According to r2SCAN, C3 Mo1 Si3 W2 (I4mm) has a volume of 11.5 Å³ per atom. At the CHGNet 0.3.0 (machine-learned potential) level, Hf2 O8 Ti1 Zr1 (P-42m) shows a volume of 11.0 Å³ per atom. At the MACE-MPA-0 (machine-learned potential) level, MnFe4Ni5 (P2/m) shows a volume of 11.5 Å³ per atom. According to PET-OMat-S (machine-learned potential), Al1 Ga1 O3 (Cm) ((100) in-plane biaxial strain of +3%) has a volume of 10.6 Å³ per atom. At the r2SCAN level, cubic Cs3Sb (uniaxially strained by -2% along [110]) shows a volume of 48.9 Å³ per atom. According to r2SCAN, Ge1 Se2 (P6_222) has a volume of 34.7 Å³ per atom. At the PBEsol level, C1 N2 Nb1 Ti2 (P-3m1) shows a volume of 9.9 Å³ per atom. At the PBE+D3(BJ) level, Cd1 Se2 Zn1 (P3m1) shows a volume of 25.8 Å³ per atom. According to PET-MAD-S 1.6 (machine-learned potential), Cu2 In2 S1 Se3 (C2) has a volume of 23.7 Å³ per atom. In experiments on MgSiO3 (Pbca), the volume is 10.41 Å³/atom (diffraction). According to rigid-ion Morse (force field), LiNbO3-type MgSiO3 has a volume of 8.9 Å³ per atom. At the PBEsol level, Nb1 O4 Ru1 (Cmmm) shows a volume of 11.0 Å³ per atom. At the PBE level, S2 Se1 Zn3 (P3m1) ((0001) in-plane biaxial strain of +4.5%) shows a volume of 22.7 Å³ per atom. At the PBE level, C1 Cu3 Se1 (Pmmm) shows a volume of 13.9 Å³ per atom. At the PBEsol level, Ag2 Ni1 Pt1 Ru4 (P4/mmm) shows a volume of 14.2 Å³ per atom. At the CHGNet 0.3.0 (machine-learned potential) level, Fe3 Ni2 (C2/m) ((100) in-plane biaxial strain of +1.2%) shows a volume of 11.5 Å³ per atom. At the PBEsol level, B4 La2 Pt3 Ru3 (P6/mmm) ((10-10) in-plane biaxial strain of -1%) shows a volume of 13.6 Å³ per atom. According to PET-OMAD-S (machine-learned potential), C1 Ge1 Si2 (P-4m2) ((001) in-plane biaxial strain of -2%) has a volume of 14.6 Å³ per atom. According to PBE, Sr3Zr2NbO9 (P-3m1) (+0.75% uniaxial strain along [11-20]) has a volume of 14.2 Å³ per atom. At the rVV10 level, Al1 As3 B2 (P3m1) shows a volume of 17.9 Å³ per atom. According to PET-OMat-S (machine-learned potential), K2BiAsSnS6 (P3) (+2% biaxial strain in the (0001) plane) has a volume of 28.7 Å³ per atom. At the PBEsol level, TiSi (Cmmm) (started as Amm2) shows a volume of 14.1 Å³ per atom. Experimentally, As1 Nb1 Si1 (P4/nmm) has a volume of 16.04 Å³/atom (diffraction). At the r2SCAN level, As1 Nb1 Si1 (P4/nmm) shows a volume of 16.2 Å³ per atom. According to PBE+D3(BJ), Bi1 Sb3 Te6 (R3m) ((0001) in-plane biaxial strain of -1.5%) has a volume of 31.5 Å³ per atom. At the PET-OMat-S (machine-learned potential) level, Al4 Co1 Ni2 Ru1 (R-3m) ((0001) in-plane biaxial strain of -1.6%) shows a volume of 12.1 Å³ per atom.